DFT results

Task: estimate the r2SCAN+rVV10 result for tetragonal Sr1 Te4 Y2 (space group I$\bar{4}$2d, #122).
Answer: bulk modulus 29 GPa

Task: estimate the PBEsol result for V4W5S (space group Cmcm).
Answer: bulk modulus 259 GPa

Q: What does r2SCAN+rVV10 give for tetragonal Cr1 O4 Ta1 (space group I4$_{1}$md, #109)?
A: The bulk modulus is 240 GPa.
When Cr1 O4 Ta1 (alloy, P42/mnm) is measured, the bulk modulus is 181 GPa.

Q: What does r2SCAN give for NaLiY14Si16 (space group Pmm2)?
A: The bulk modulus is 77 GPa.

Task: estimate the r2SCAN+rVV10 result for trigonal As2 Cs1 P1 Th2 (space group P$\bar{3}$m1, #164).
Answer: bulk modulus 52 GPa

Task: estimate the r2SCAN result for cubic Ge1 Pd6 Ti1 (space group Fm$\bar{3}$m, #225).
Answer: bulk modulus 188 GPa

Task: estimate the r2SCAN result for orthorhombic Mo3 Re1 Si8 (space group Pmn2$_{1}$, #31).
Answer: bulk modulus 211 GPa

Q: What does r2SCAN give for tetragonal In31 Mo1 O32 (space group P4mm, #99)?
A: The bulk modulus is 96 GPa.

Task: estimate the r2SCAN+rVV10 result for KZr2SbTe2 (space group P-3m1).
Answer: bulk modulus 51 GPa

Q: What does r2SCAN+rVV10 give for orthorhombic Be2 Se3 Zn1 (space group Imm2, #44)?
A: The bulk modulus is 76 GPa.

Q: What does r2SCAN+D4 give for Th2N3H2 (space group R-3m)?
A: The bulk modulus is 66 GPa.

Task: estimate the r2SCAN result for rhombohedral Ag1 Ba4 Cu5 (space group R3m, #160).
Answer: bulk modulus 26 GPa

Task: estimate the r2SCAN result for tetragonal Cd1 La2 O2 Se2 (space group P4$_{2}$/nmc, #137).
Answer: bulk modulus 69 GPa

Task: estimate the PBEsol result for cubic Al1 Fe2 W1 (space group Fm$\bar{3}$m, #225).
Answer: bulk modulus 245 GPa

Q: What does r2SCAN give for rhombohedral C16 Mg7 O48 Os1 Zn8 (space group R$\bar{3}$, #148)?
A: The bulk modulus is 130 GPa.

Task: estimate the r2SCAN result for cubic Cu1 Fe1 Sb1 Ti1 (space group F$\bar{4}$3m, #216).
Answer: bulk modulus 128 GPa

Task: estimate the r2SCAN result for As1 Ga1.
Answer: bulk modulus 72 GPa
In experiments on As1 Ga1 (F-43m), the bulk modulus is 75.5 GPa (300 K, adiabatic).

Task: estimate the r2SCAN+U result for Cs8Fe8SnSi15O48 (space group P1).
Answer: bulk modulus 36 GPa

Q: What does r2SCAN give for tetragonal Be1 Ni1 Ta1 (space group P4/nmm, #129)?
A: The bulk modulus is 198 GPa.

Task: estimate the r2SCAN result for cubic Ni6 Si2 Zr3 (space group Im$\bar{3}$m, #229).
Answer: bulk modulus 176 GPa

Task: estimate the r2SCAN+rVV10 result for orthorhombic As1 Au1 Na2 (space group Cmcm, #63).
Answer: bulk modulus 36 GPa

Task: estimate the PBEsol result for MoPt2-type WPt$_{2}$.
Answer: bulk modulus 325 GPa

Q: What does r2SCAN give for AcNiC2 (space group P4/nmm)?
A: The bulk modulus is 129 GPa.

Q: What does r2SCAN give for monoclinic Ca2 Hf3 O10 S2 Sr4 (space group P2$_{1}$/c, #14)?
A: The bulk modulus is 115 GPa.